DFT results

Within PET-OMAD-S (machine-learned potential), Cd7S5Se2 [I-4m2, No. 119] (sheared by +2.25% between the [001] and [110] axes) is found to have an energy difference ΔE with respect to the unstrained lattice of 0.939 meV/atom and a τ of 0.522 GPa. Within DFT-PBEsol, a freestanding sheet of AlS is found to have a theoretical band gap E_g of 1.83 eV. Within PBE+D3(BJ), orthorhombic SiSe2 [Ibam, No. 72] is found to have a hole effective mass m_h* harmonically averaged over directions of 1.188 m₀. In the lab, Nb2O5 (C2/c) shows a volume of 11.91 Å³/atom (diffraction). Nb2O5 [Pbam, No. 55] was studied in DFT-r2SCAN, where its atomic volume equals 17.2 Å^3/atom. Within DFT-PBEsol, Ni7Si4 [P-6m2] (+0.5% biaxial strain in the (0001) plane) is found to have a theoretical band gap E_g of 0.00 eV. GeSc2Se2Te2 [I-4m2, No. 119] (ε_[100] = +1%, uniaxial) was studied in DFT-PBEsol, where its length of lattice vector c equals 11.42 Å, its volumetric mass density equals 5.295 g cm⁻³, its average nearest-neighbor distance equals 2.770 Å, its minimum first-shell distance around Ge equals 2.798 Å, its maximum first-shell Ge–neighbour separation r_max equals 2.902 Å and its mean transverse strain ε_trans equals -0.110 %. Within DFT-HSE06, PbTiO4 [Cmmm] (-1.2% biaxial strain in the (001) plane) is found to have a theoretical band gap E_g of 2.54 eV. Sn2Si3Ge5 [I-4m2] was studied in MACE-MPA-0 (machine-learned potential), where its elastic stiffness coefficient c44 equals 31.11 GPa, its polycrystalline Poisson's ratio ν (Hill average) equals 0.314, its Vickers hardness (empirical model) equals 3.938 GPa, its polycrystalline P-wave velocity equals 4.530 km/s, its transverse wave speed c_T in a polycrystalline solid equals 2.361 km/s and its elastic Debye temperature θ_D equals 271.5 K.